Computed values

With DFT (r2SCAN), we obtain for TcZrGe (P4/nmm) a volume of 17.4 Å³ per atom.
With DFT (r2SCAN), we obtain for NbAl2LiN4 (P2/m) a volume of 9.1 Å³ per atom.
With DFT (r2SCAN), we obtain for Mo2Ge3 (P-4c2) a volume of 16.7 Å³ per atom.
Calculations on KTlF2 (P4/nmm) with rev-vdW-DF2 yield a volume of 20.6 Å³ per atom.
With hybrid DFT (HSE06), we obtain for CdGe2Se (Pmn21) a volume of 25.9 Å³ per atom.
With rev-vdW-DF2, we obtain for Sn2AsTe (R-3m) a volume of 27.8 Å³ per atom.
Calculations on CuNaSi6As6 (P2/m) with DFT (r2SCAN) yield a volume of 24.5 Å³ per atom.
With DFT (r2SCAN), we obtain for Li2Ti3N4 (R-3m) a volume of 9.1 Å³ per atom.
Calculations on ZnSi7As2 (I-4m2) with r²SCAN+rVV10 yield a volume of 20.5 Å³ per atom.
Calculations on In2CdGeAs4 (I-4) with rev-vdW-DF2 yield a volume of 27.4 Å³ per atom.
Calculations on aluminum (I-43m) (no spin) with DFT (r2SCAN) yield a volume of 16.4 Å³ per atom. As measured, Al (Fm-3m) has a volume of 16.60 Å³/atom (diffraction).
With hybrid DFT (HSE06), we obtain for Zn2AsN3 (Cmc21) a volume of 11.5 Å³ per atom.
With r²SCAN+rVV10, we obtain for MoVKO6 (Cm) a volume of 14.3 Å³ per atom.
Calculations on CuMoO4 (P21/c) with r²SCAN+U yield a volume of 16.1 Å³ per atom. As measured, CuMoO4 (P-1) has a volume of 11.13 Å³/atom (diffraction).
Calculations on Sc4Hf2Tc3Al3 (P-3m1) with DFT (r2SCAN) yield a volume of 17.9 Å³ per atom.
With DFT (r2SCAN), we obtain for FeNaS2 (Pna21) a volume of 23.0 Å³ per atom. In experiments on FeNaS2 (I222), the volume is 22.84 Å³/atom (diffraction).